HfCu4Ga intermetallic (space group F-43m, cubic) / HSE (remark: without LO-TO splitting) / highest phonon wavenumber at q = 0 (without LO–TO splitting) 332 1/cm
MgGeAsP (space group I2_12_12_1, orthorhombic) / HSE (remark: doubtful: it includes the strain energy of another functional's geometry) / formation energy referenced to the I-42d phases of MgGeP2 and MgGeAs2 5.004 meV atom⁻¹
Sr2MgCrO6 (strontium magnesium chromium oxide) (space group I4/m, tetragonal) / PET-MAD-S 1.6 (machine-learned potential) (remark: doubtful; without LO-TO splitting) / highest phonon wavenumber at q = 0 (without LO–TO splitting) 785 1/cm
Mg2SiTe2Se2 (space group Fmm2) / vdW-DF / bulk modulus 24 GPa
CsN3 (space group R-3m) / WC / atomic volume 27.2 A^3/atom
strontium pyroniobate (space group C2/m, monoclinic) / GGA-PBEsol (remark: doubtful) / electron effective mass 2.00 m0
MgO (space group Fm-3m), +2% uniaxial strain along [001] / PET-OMAD-S (machine-learned potential) / atomic volume 9.5 A^3/atom; vs lab value: unstrained MgO (Fm-3m): volume 9.34 Å³/atom (296 K, diffraction)
Zr3CuPtNiAl3 (space group P-6) / GGA-PBEsol / Hill shear modulus 67.86 GPa / Hill Young's modulus EH 176.7 GPa / C11 230.5 GPa / C12 86.24 GPa / C13 128.4 GPa / C33 189.1 GPa
half-Heusler ZrPtSn, +1.5% uniaxial deformation along [001] / BEEF-vdW / strain energy Es 1.997 meV atom⁻¹ / uniaxial tensile stress (negative in compression) 1.921 GPa
Ca4Ag3AuAs4 (calcium silver gold arsenide) (space group Imm2, orthorhombic) / r²SCAN / calculated band gap 0.00 eV
MgHgSn2As4 (magnesium mercury tin arsenide) (space group I-4, tetragonal) / GGA-PBEsol / shear sound speed (polycrystalline) 1.966 km/s / θD from elastic constants 216.2 K
Al2HfO5 (space group Cmcm) / DFT-LDA (remark: doubtful: it includes the strain energy of another functional's geometry) / formation enthalpy -3.48 eV atom⁻¹
InGeBiS (space group P3m1, trigonal) / PET-OMAD-S+D3(BJ) (machine-learned potential) / formation enthalpy -0.17 eV atom⁻¹
hexagonal-diamond germanium, -1.5% uniaxial deformation along [1-100] / r²SCAN (remark: doubtful: the gap is so narrow that the bands may be crossed or inverted) / calculated band gap 0.08 eV
Pd7Li intermetallic (space group Fm-3m, cubic), in the Pd7Ni lattice / HSE (remark: without LO-TO splitting) / highest phonon wavenumber at q = 0 (without LO–TO splitting) 317 1/cm
Nb2RuCu intermetallic (space group P4/mmm, tetragonal) / r²SCAN+rVV10 / atomic volume 15.0 A^3/atom
Y2PdN2 (yttrium palladium nitride) (space group I4/mmm, tetragonal) / MACE-MPA-0 (machine-learned potential) (remark: without LO-TO splitting) / highest phonon wavenumber at q = 0 (without LO–TO splitting) 454 1/cm
SrCuAgPbSSe3 (space group P1, triclinic) / MACE-MPA-0 (machine-learned potential) / atomic volume 25.7 A^3/atom
BiSbTe3 (space group Pmn2_1, orthorhombic) / r²SCAN+D4 (remark: doubtful) / electron effective mass 0.23 m0
In4GaSb5 (space group Imm2), +2.4% biaxial strain in the (001) plane, other dimensions held / GGA-PBEsol / lowest q = 0 optical phonon frequency ν_opt (minus sign if imaginary) 37.18 1/cm
CaRu2GeAs (space group I4mm), on the lattice of SrRu2GeAs / r²SCAN / ρλ product along [001] 13.52 10⁻¹⁶ Ω m²
Ni3In (space group Pm-3m), +2% uniaxial strain along [110], other dimensions held / r²SCAN-L / calculated band gap 0.00 eV; vs lab value: unstrained Ni3In (P63/mmc): band gap 0 eV (a metal, no gap)
In2ZrF6 (indium zirconium fluoride) (space group C2/m, monoclinic), -2% uniaxial deformation along [100] / HISS / calculated lowest direct bandgap 3.985 eV
1T-hafnium(IV) selenide (space group P-3m1, trigonal), [1-100], [0001] shear strain component = +3% / MACE-MPA-0+D3(BJ) (machine-learned potential) / lowest q = 0 optical phonon frequency ν_opt (minus sign if imaginary) 121.0 1/cm
trisilver arsenate (space group P-43n, cubic), under biaxial strain of +3% in the (001) plane, other dimensions fixed / M06-SX / calculated lowest direct bandgap 1.689 eV; vs lab value: unstrained Ag3AsO4 (P-43n): band gap 1.6 eV (powder)
ordered Ga0.5Al0.5O (space group R-3m, rhombohedral), +2.4% uniaxial deformation along [1-100] / GGA-PBEsol / density of states within about 0.2 eV of the Fermi energy 0.031 states/eV per atom / strain energy Es 5.451 meV atom⁻¹ / uniaxial tensile stress (negative in compression) 6.828 GPa
Ti2Ni2Cu2InAl (space group P-4m2, tetragonal), in the Ti2Pt2Cu2InAl lattice / r²SCAN+rVV10 / density of states within about 0.2 eV of the Fermi energy 0.542 states/eV per atom
MgTaCu2 (space group Fm-3m) / r²SCAN+rVV10 (remark: doubtful: it includes the strain energy of another functional's geometry) / formation enthalpy 0.14 eV atom⁻¹
α-elemental tin (space group Fd-3m, cubic) / DFT-LDA / calculated band gap 0.00 eV; vs lab value: band gap 0 eV (at an unstated temperature)
In3Al2AsSb4 (space group R3m, rhombohedral) / GGA-PBEsol / atomic volume 31.0 A^3/atom
SrGe4O9 (space group C2) / MACE-MPA-0 (machine-learned potential) / atomic volume 13.0 A^3/atom; vs lab value: SrGe4O9 (P321): volume 12.60 Å³/atom (293 K, diffraction)
LaAg4Zn2 intermetallic (space group I4/mmm, tetragonal) / r²SCAN+D3(BJ)-ATM+SOC / atomic volume 18.8 A^3/atom